How well do first-principles methods describe danburite (CaSi2B2O8)?

Shear modulus. Measurements give 64.2 GPa (danburite, single crystal, 298 K, isotropic average). Calculations give 69 GPa with r²SCAN.

Mean speed of sound. In the lab it is 5.307 km/s (measured elastic constants). Calculations give 5.32 km/s with r²SCAN.

Volume. Experiment gives 10.45 Å³/atom (298 K, diffraction) and 10.46 Å³/atom (diffraction). Calculations give 10.54 Å³/atom with PBE0, 11.19 Å³/atom with RPBE, 10.83 Å³/atom with GGA-PBE, 10.38 Å³/atom with r2SCAN+D3, 10.57 Å³/atom with PBE+D3, 10.13 Å³/atom with LDA, 10.37 Å³/atom with r2SCAN+rVV10, 11.06 Å³/atom with BLYP, 10.29 Å³/atom with HSE06+D3, 10.49 Å³/atom with GGA-PBEsol, 10.56 Å³/atom with revPBE+D3, 10.49 Å³/atom with r²SCAN, 11.1 Å³/atom with revPBE and 10.55 Å³/atom with HSE.